First-principles data

| Formula | Space group | Case | experiment | Functional | Remark | Result |
|---|---|---|---|---|---|---|
| ZrTiSi2 | P21/m | - | - | rVV10 | doubtful: it includes the strain energy of another functional's geometry | formation energy per atom -0.71 eV/atom |
| zinc-blende InAs | F-43m | - | volume 27.79 Å³/atom (diffraction) | PET-OMAD-S (machine-learned potential) | - | mean atomic volume 28.3 A^3/atom |
| Sc2InGaO6 | P-3m1 | neutral O vacancy (next to 3 Ga and 1 Sc), 30-atom cell | - | GGA-PBE | - | calculated widest DOS gap near the Fermi level EF 1.524 eV; calculated gap between the highest occupied and lowest unoccupied levels 1.524 eV |
| rock salt lead selenide | Fm-3m | neutral Pb vacancy, 32 atoms/cell | undoped PbSe (cubic, Fm-3m): band gap 0.27 eV (300 K) | HSE | - | calculated widest DOS gap near the Fermi level EF 0.799 eV; calculated gap between the highest occupied and lowest unoccupied levels 0.000 eV; net spin magnetisation per cell 2 μ_B; largest single-site spin moment (m_max) 0.102 μ_B |
| HfZr5N6O3 | Cm | - | - | GGA-PBEsol | - | mean atomic volume 11.9 A^3/atom |
| Ni7PtGeSi3 | Pm | - | - | GGA-PBE | - | mean atomic volume 11.9 A^3/atom |
| TiVSi4 | P2/c | neutral V vacancy, 24-atom cell | - | DFT-LDA | - | D(E) averaged from about 0.4 eV below to about 0.4 eV above EF 0.387 states/eV per atom |
| Sc2VN3 | P-3m1 | - | - | GGA-PBE | - | formation energy per atom -1.59 eV/atom |
| NaBiZrTiO6 | Cm | - | - | GW (G0W0 from PBE) | - | calculated VBM–CBM gap 4.63 eV |
| 1T-titanium diselenide | - | neutral Li interstitial, -3.6% biaxial strain in the (0001) plane, 27-atom supercell | - | PBE+D3(BJ) | - | maximum change in position of a host atom 0.064 Å |
| H4CdZnO4 | P2/m | - | - | MACE-MPA-0+D3(BJ) (machine-learned potential) | - | Hill-averaged shear modulus GH 26.58 GPa; isotropic Young's modulus in the Voigt–Reuss–Hill (VRH) scheme 69.16 GPa; νH 0.301 |
| SrS (strontium sulfide) | - | slab cut parallel to the (001) plane, film thickness ~9 Å | - | DFT-LDA | - | valence band maximum below the vacuum level 4.72 eV |